{"formula": "monazite-type CaSO₄", "xc": "G0W0 with the Bethe-Salpeter equation (from r²SCAN)", "energy of the lowest direct exciton by G0W0 and the Bethe-Salpeter equation [eV]": 9.04, "calculated binding energy of the exciton that the optical gap counts [eV]": 0.91}
{"formula": "KAlSCl2", "sg": "Ima2", "xc": "G0W0@r²SCAN, before the exciton", "calculated band gap by G0W0, before the exciton [eV]": 6.37}
{"formula": "monoclinic Rh₂SrAs₂", "sg": "P2₁/c", "xc": "r2SCAN", "calculated band gap [eV]": 0.0}
{"formula": "CuGaSnSe4", "sg": "I-4", "xc": "r2SCAN", "electronic permittivity by r2SCAN": 9.30}
{"formula": "NaScF4", "sg": "I41/a", "xc": "r2SCAN", "formation energy [eV per atom]": -3.8}
{"formula": "IrBe", "sg": "P213", "xc": "PBE", "volume [Å³ per atom]": 11}
{"formula": "tetragonal PdHgCs₂Cl₆", "sg": "P4/mmm", "xc": "r²SCAN+rVV10", "formation energy [eV per atom]": -1.5}
{"formula": "rhombohedral WBa₂Li₂O₆", "sg": "R-3m", "xc": "an optimally tuned hybrid (PBE-based)", "tuned share of exact exchange at short range [%]": 23.1, "spread of the Wannier function that it's tuned on [Å²]": 3.21}
{"formula": "trigonal BaCs₂Te₂", "sg": "P-3m1", "xc": "r2SCAN", "density [g/cm³]": 4.30, "energy above competing phases [meV/atom]": 104, "cohesive energy [eV/atom]": 3.07}
{"formula": "tetragonal NiVKAs₂", "sg": "P4/nmm", "xc": "r2SCAN", "formation energy [eV per atom]": -0.5}
{"formula": "tetragonal MoMnCoO₆", "sg": "P-42₁m", "xc": "r²SCAN+rVV10", "volume [Å³ per atom]": 10}
{"formula": "rhombohedral Ni₃Mg₂Ge", "sg": "R-3m", "xc": "r2SCAN", "bulk modulus [GPa]": 132}
{"formula": "tetragonal Ni₆CrSi", "sg": "P4/mmm", "case": "nonmagnetic calculation", "xc": "r2SCAN", "volume [Å³ per atom]": 10}
{"formula": "trigonal K₂Rb₄Cs₃As₃", "sg": "P-3m1", "xc": "r²SCAN+rVV10", "bulk modulus [GPa]": 17}
{"formula": "rhombohedral Fe₄N₃", "sg": "R-3m", "xc": "r2SCAN", "magnetic moment [μB per atom]": 0.0}
{"formula": "Cs2Pb2Te3", "sg": "I213", "xc": "r2SCAN", "volume [Å³ per atom]": 57}
{"formula": "Be3Al2Si5C8", "sg": "R3m", "xc": "LDA", "formation energy [eV per atom]": -0.2}
{"formula": "VMn", "sg": "Pm-3m", "experimental value": "volume = 12.19 Å³/atom (diffraction)", "xc": "r2SCAN", "volume [Å³ per atom]": 13}
{"formula": "orthorhombic Fe₂KF₇", "sg": "Immm", "xc": "PBE", "volume [Å³ per atom]": 15}
{"formula": "cubic AlLaO₃", "experimental value": "La2Al2O6 (R-3c): formation enthalpy = -3588 kJ/mol (298 K)", "xc": "r2SCAN", "formation energy [eV per atom]": -3.6}
{"formula": "Li6Mg4O7", "sg": "R-3m", "xc": "r2SCAN", "density [g/cm³]": 2.88, "energy above competing phases [meV/atom]": 29, "cohesive energy [eV/atom]": 4.55}
{"formula": "tetragonal Zn₃Be₂Ni₃", "sg": "P4/mmm", "xc": "r2SCAN", "bulk modulus [GPa]": 144}
{"formula": "rhombohedral NaAsF₆", "xc": "r2SCAN", "density [g/cm³]": 3.24, "energy above competing phases [meV/atom]": -184, "cohesive energy [eV/atom]": 3.74}
{"formula": "rhombohedral AlHF₄", "sg": "R3", "xc": "r2SCAN", "formation energy [eV per atom]": -3.1}